Calculated properties

[GGA-PBEsol] Sr2ZrNbO6 [P4/mmm], at 12 GPa: dilatation ΔV/V = -5.841 %
[GGA-PBE] rhombohedral MgZnO₂ [R3̄m, No. 166] (remark: doubtful: it includes the strain energy of another functional's geometry): relative total energy (C2/m phase taken as zero) = 2.91 meV/atom
[CHGNet 0.3.0 (machine-learned potential)] TiBiAl2O6 [R3]: bulk modulus K = 106 GPa
[GGA-PBEsol] glaserite-type K₃NaCr₂O₈, under an applied pressure of 6 GPa: volume = 13.6 Å³ per atom; vs lab value: K3NaCr2O8 (P-3m1) at ambient pressure: volume 15.96 Å³/atom (diffraction)
[GGA-PBEsol] monoclinic HfNiGeSi [Pm, No. 6], in the TiNiGeSi lattice: density of electronic states g(E) within roughly 0.2 eV on either side of the Fermi level = 0.478 states/eV per atom
[GGA-PBE] rhombohedral Ti₂NbTa₂C₅ [R3m, No. 160], under biaxial strain of +0.5% in the (101̄0) plane: lattice constant a = 3.131 Å, unit-cell parameter c = 38.46 Å, ρ = 9.279 g/cm³, mean NN distance = 2.207 Å, smallest first-neighbour distance of titanium = 2.182 Å, longest Ti–X distance (X = first-shell neighbor) = 2.220 Å
[HSE03] 2H-AgNiO2 [P63/mmc]: net magnetic moment μ = 0.25 μB per atom
[SCAN] tetragonal HfNbO₄ [P4/mmm, No. 123]: calculated bandgap = 0.00 eV
[GGA-PBEsol] wurtzite GaP [P63mc], +2% biaxial strain in the (10-10) plane, other dimensions held (remark: without LO-TO splitting): ω_max(Γ) = 345 cm^-1; vs lab value: unstrained GaP (zinc blende, F-43m): highest zone-centre phonon 367 cm⁻¹ (Raman spectroscopy)
[r²SCAN] cubic Mg₃ZnO₄ [Pm3̄m, No. 221], shear strain of +2.25% between the [001] and [110] directions (remark: without LO-TO splitting): ω_max(Γ) = 533 cm^-1
[PET-OMAD-S (machine-learned potential)] SnGeSi [Pmm2], +1.5% uniaxial strain along [001]: volume = 25.5 Å³ per atom
[r²SCAN] orthorhombic AgCuIn₂ [Pmm2, No. 25], under an applied pressure of 8 GPa: longest In–X distance (X = first-shell neighbor) = 3.172 Å, dilatation ΔV/V = -9.003 %